[r2SCAN] Ir₂Mg₂B (Immm): B_0 = 149 GPa
[r2SCAN] Au₂La₄O₉ (P4̄2₁c): B_0 = 111 GPa
[r2SCAN] AlCuHf₇ (Cmmm): B_0 = 113 GPa
[r2SCAN] orthorhombic calcium tin oxide: B_0 = 166 GPa [observed: bulk modulus = 163 GPa (high-pressure diffraction)]
[r2SCAN] ordered Ir₂ZnGa₀.₅Al₀.₅ (P4/mmm): B_0 = 244 GPa
[r2SCAN] WTaTiGeC₂ (P6₃mc): B_0 = 233 GPa
[r2SCAN] Be₃Ta₂Ge (P6₃/mmc): B_0 = 189 GPa
[r2SCAN] AlPtHo (P6̄2m): B_0 = 123 GPa
[r2SCAN] L12 Ni₃Ti (Pm3̄m): B_0 = 213 GPa
[r2SCAN] Cu₂Zr₂La₂O (I4/mmm): B_0 = 91 GPa
[r2SCAN] MAX-phase GaTi₂N: B_0 = 168 GPa [observed: bulk modulus = 189 GPa (powder, synchrotron XRD in a diamond anvil cell to 50 GPa)]
[r2SCAN] Ga₄Ti₈N (Pmmm): B_0 = 129 GPa
[r2SCAN] Zr₃P (P4₂/n): B_0 = 129 GPa
[r2SCAN] Nb₂LuRb₃O₈ (P3̄m1): B_0 = 45 GPa
[r2SCAN] Ni₂YSi₂ (I4/mmm): B_0 = 146 GPa
[PBEsol] InNi₃ (P6₃/mmc): B_0 = 175 GPa